DFT results

compound  symmetry  case  functional  remark  result  experiment
cuprite (Cu₂O)  -  -  SevenNet-l3i5+D3(BJ) (machine-learned potential)  -  mean atomic volume 12.6 Å^3/atom  volume = 12.97 Å³/atom (diffraction)
AlBN₂  Cm  (010) surface plane, 5.3-Å-thick slab  GGA-PBE  -  calculated lowest direct band-gap energy E_dir 1.993 eV  -
W₂Mo  Fmmm  (010) surface plane, 11.1-Å-thick slab  PET-OMat-S (machine-learned potential)  -  specific surface energy 3.06 J/m²  -
ordered W₀.₅Mo₀.₅Te₁.₅S₀.₅  -  isolated sheet  GGA-PBE  -  mean nearest-neighbour (NN) spacing 2.603 Å; thickness between the outermost atoms 3.816 Å; unit-cell parameter a 3.387 Å; cell length b 6.305 Å; mean Te–neighbor distance (3 nearest neighbors) 2.808 Å; mean S–neighbor distance (3 nearest neighbors) 2.406 Å  -
InGaZnO₄  R3m  (112̄0) surface plane, 6.7-Å-thick slab  HSE06@PBE  -  ionization energy 7.67 eV  -
Ba2ZrTiO6  Cm  neutral Cu interstitial, 30-atom cell, from the pure elements  GGA-PBEsol  doubtful  formation enthalpy 4.51 eV  -
Al2NP  P3m1  (11-20) surface, 5.2 Å film  LDA  -  specific surface energy 0.91 J/m²  -
Pb₃S₂Se  C2/m  (100) surface plane, 19.3-Å-thick slab  HSE  -  ionization energy 4.86 eV  -
ordered GaP₀.₅As₀.₅  P3m1  (112̄0) surface plane, 3.9-Å-thick slab  LDA  -  ionization energy 5.74 eV  -
α-Mg  -  -  r²SCAN  -  unit-cell parameter a 3.174 Å; c-axis length 5.142 Å  a = 3.202 Å (hexagonal)
FeAsTe₃  -  isolated sheet  GGA-PBE  -  largest on-site spin moment 0.743 Bohr magnetons  -
WGeSi  I4mm  -  PET-OMAD-S (machine-learned potential)  -  mean atomic volume 14.1 Å^3/atom  -
AgCu  P4/nmm  (110) surface plane, 4.0-Å-thick slab  LDA  -  calculated VBM–CBM gap 0.00 eV  -
Ga2AlP2Sb  P3m1  (11-20) surface, 4.1 Å film  GGA-PBE  -  calculated lowest direct band-gap energy E_dir 1.734 eV  -
Ca3ZnCu2O6  P2/m  neutral H interstitial, 24-atom cell, from the pure elements  r²SCAN  -  formation enthalpy 0.33 eV  -
ordered MoS₀.₇₅Se₁.₂₅  P3m1  neutral sulfur vacancy (site 1 of 3), relative to the pure elements, supercell of 36 atoms  LDA  doubtful: it includes the strain energy of another functional's geometry  formation enthalpy 4.02 eV  -
PdNiGeSi  Pmn2₁  (010) surface plane, 17.1-Å-thick slab  PBE+D2  -  E_vac − EF 4.70 eV  -
ordered Mg₀.₂₅Cd₀.₂₅Hg₀.₂₅Zn₀.₂₅Te  C2  -  PET-OMat-S+D3(BJ) (machine-learned potential)  -  mixing enthalpy with respect to I4̄ Cd₂HgZnTe₄ and I4̄ Mg₂HgZnTe₄ 0.352 meV/atom  -
B1 NaF  -  (001) surface plane, 4.5-Å-thick slab  r²SCAN+D3(BJ)  -  calculated VBM–CBM gap 6.57 eV  bulk NaF (Fm-3m): band gap = 11.5 eV
Sr₃As₄  Fdd2  (010) surface plane, 4.4-Å-thick slab  r²SCAN  -  mean nearest-neighbour (NN) spacing 2.767 Å; film thickness (nucleus to nucleus) 2.714 Å; shortest interatomic distance d_min 2.506 Å  -
ordered In₀.₂₅Ga₀.₇₅Te₀.₂₅Se₀.₇₅  P3m1  antimony substituting for tellurium, sublattice concentration 1/4  PBE+D3(BJ)  doubtful: the moment doesn't fit the electron count, so bands are partly filled on this k-mesh  calculated ε(lowest unoccupied) − ε(highest occupied) 0.000 eV  -
In₃Se₂S  Cm  isolated sheet, 1 ML  PET-MAD-S 1.6+D3(BJ) (machine-learned potential)  -  cleavage energy Ecl 0.30 J/m²  -
ordered Al₀.₅In₀.₂₅Ga₀.₂₅Te₀.₂₅Se₀.₇₅  -  tin substituting for aluminum (next to 1 Ga and 3 Se) in a sheet, sublattice concentration 1/8  r²SCAN+rVV10  doubtful  energy of substitution 1.92 eV  -
fluorite-type PtAl₂  Fm3̄m  (111) surface plane, 3.4-Å-thick slab  GGA-PBE  -  calculated VBM–CBM gap 0.00 eV  bulk PtAl2 (Fm-3m): band gap = 0 eV (a metal, no gap)